First-principles data

Calculations on ordered ZnSe$_{0.2}$S$_{0.8}$ [No. 82] with r²SCANh yield a net magnetization of 0.00 μB per atom.
Calculations on CdMg$_{2}$N$_{2}$ [No. 139] with r²SCAN yield a net magnetization of 0.00 μB per atom.
Calculations on Be$_{2}$Ni$_{3}$Ho [No. 191] with r²SCAN (remark: 4f moments left out) yield a net magnetization of 0.00 μB per atom.
With r²SCAN+U, we obtain for CrTiO$_{8}$S [No. 143] a net magnetization of 0.00 μB per atom.
Calculations on ZnSrCl$_{4}$ [No. 88] with r²SCAN yield a net magnetization of 0.00 μB per atom.
With r²SCAN, we obtain for Cr3Si-type NiV$_{3}$ a net magnetization of 0.00 μB per atom.
Calculations on In$_{2}$Mg$_{5}$Sr [No. 71] with r²SCAN yield a net magnetization of 0.00 μB per atom.
Calculations on YTeBr [Pmmn] with r²SCAN+rVV10 yield a net magnetization of 0.00 μB per atom.
Calculations on ordered Hf$_{0.75}$Ti$_{0.25}$N [No. 166] with GGA-PBEsol yield a net magnetization of 0.00 μB per atom.
Calculations on TiCeGe$_{3}$ [No. 194] with r²SCAN (remark: the magnetic order is undecided) yield a net magnetization of 0.00 μB per atom. Measurements on TiCeGe3 (P63/mmc) find a saturation moment per atom of 0.344 μB (hexagonal perovskite BaNiO3-type, 2 K, magnetization).
Calculations on AlBa$_{3}$Sb$_{3}$ [No. 64] with r²SCAN+rVV10 yield a net magnetization of 0.00 μB per atom.
Calculations on In$_{6}$Cu$_{6}$Ca [No. 71] with r²SCAN yield a net magnetization of 0.00 μB per atom.